Simulation summary

| Crystal | Symmetry | System | Functional | Remark | Result | expt. |
|---|---|---|---|---|---|---|
| tetragonal Cs₂TlGaCl₆ | No. 123 | on the lattice of Cs2TlInCl6 | r2SCAN meta-GGA | - | average nearest-neighbor distance 2.834 Å; average of the 6 shortest interatomic distances from the Ga site 2.598 Å | - |
| MgTiO3 | R32 | R32 order with 12% unlike pairs | rigid-ion Morse (force field) | - | volume per atom 11.0 Å³/atom | MgTiO3 (R-3): volume = 10.25 Å³/atom (diffraction) |
| tetragonal ordered Hf₂Pt₂Al₀.₅In₀.₅Sb | No. 82 | - | HSE06 hybrid DFT | - | length of lattice vector a 6.274 Å; cell length c 12.59 Å; calculated density 12.60 g/cm3; average nearest-neighbor distance 2.687 Å | - |
| orthorhombic Rb₂AuBi | No. 63 | - | r2SCAN meta-GGA | - | G_H 5.78 GPa; E_VRH 15.32 GPa; Voigt-Reuss-Hill Poisson ratio ν_VRH 0.326; longitudinal acoustic velocity (polycrystalline average) 1.927 km/s; transverse sound velocity v_t of the polycrystalline aggregate 0.979 km/s | - |
| monoclinic IrSnS₄ | No. 10 | - | HSE06+D3(BJ) | - | minimum optical phonon frequency ω_min at the Γ point (imaginary modes negative) 100.9 cm-1 | - |
| tetragonal Hf₃Mn₂Pd | No. 123 | +2% biaxial strain in the (110) plane, other dimensions held | r2SCAN meta-GGA | doubtful | strain energy 15.08 meV/atom | - |
| cubic PtAg₇ | No. 225 | - | MACE-MPA-0 (machine-learned potential) | - | longitudinal acoustic velocity (polycrystalline average) 3.558 km/s; transverse sound velocity v_t of the polycrystalline aggregate 1.700 km/s; θ_D from elastic constants 219.1 K | - |
| triclinic ordered InAs₀.₄P₀.₄Sb₀.₂ | No. 1 | P1 order with 44% unlike pairs | HSE06 hybrid DFT | - | enthalpy of formation -0.31 eV/atom | - |
| rhombohedral Li₂ScAlO₄ | No. 166 | - | DFT (PBEsol) | - | directional harmonic mean hole mass ⟨1/m_h*⟩⁻¹ 1.051 m_e | - |
| orthorhombic Cu₃Mo₁₃ | No. 38 | - | DFT (PBEsol) | - | volume per atom 14.7 Å³/atom | - |
| tetragonal WFe₂Ni | No. 123 | - | PET-OMat-S (machine-learned potential) | - | volume per atom 11.7 Å³/atom | - |
| Ni2Cu2InBi | P-6m2 | - | r2SCAN meta-GGA | - | length of lattice vector a 4.436 Å; cell length c 5.333 Å; calculated density 10.38 g/cm3; average nearest-neighbor distance 2.540 Å | - |
| tetragonal Cd₂TeSO₈ | No. 115 | - | r2SCAN meta-GGA | - | m_e* 0.50 m_e | - |
| CsCl-type CoSi | Pm-3m | spins alternating (001) planes | DFT (PBEsol) | - | calculated density 6.888 g/cm3; average nearest-neighbor distance 2.407 Å | CoSi (B20, P213): density = 6.5 g/cm³ |
| alpha-TeO₂ | - | +3% biaxial strain in the (001) plane, other dimensions held | HSE06+BSE | - | median energy of optical excitations 5.607 eV | - |
| orthorhombic Ti₃Sn | No. 59 | +2% uniaxial strain along [001] | PBEsol+DMFT | - | maximum long-time d-shell magnetic moment in the paramagnetic phase 0.260 μ_B; largest instantaneous d-electron local moment 1.697 μ_B; quasiparticle mass enhancement 1.301 | - |
| triclinic CH₃N₃O₂Se | No. 2 | - | r²SCAN+D3(BJ) | - | length of lattice vector a 5.725 Å; b-axis lattice constant 6.036 Å; cell length c 7.542 Å; calculated density 2.400 g/cm3; average nearest-neighbor distance 1.267 Å; distance from nitrogen to the closest atom in its first coordination shell 1.129 Å | - |
| cubic LuNiSb | No. 216 | on the lattice of ScNiSb | r2SCAN meta-GGA | - | net magnetic moment μ 0.00 μB per atom | - |
| cubic TiRu₄In | No. 216 | - | r2SCAN meta-GGA | - | bulk modulus K 226 GPa | - |
| monoclinic SnPt₃S₃Se₅ | No. 6 | +2% biaxial strain in the (001) plane | HSE06+D3(BJ) | - | computed lowest direct bandgap 1.063 eV | - |
| Hf3Si3N8 | C2 | +1% biaxial strain in the (001) plane | PET-OMAD-S+D3(BJ) (machine-learned potential) | - | volume per atom 11.5 Å³/atom | - |
| monoclinic Cu₂Te₂Se | No. 12 | on the lattice of Ag2Te2Se | BEEF-vdW | - | electronic density of states near the Fermi level (within about 0.2 eV) 0.763 states/eV per atom | - |
| BC8 Si | - | +1.2% uniaxial strain along [001] | GFN1-xTB (tight binding) | - | strain energy 1.132 meV/atom; uniaxial tensile stress (negative in compression) 1.498 GPa | - |
| orthorhombic Al₂TaC₂ | No. 71 | at 1.5 GPa | HSE06 hybrid DFT | - | volume per atom 11.7 Å³/atom | - |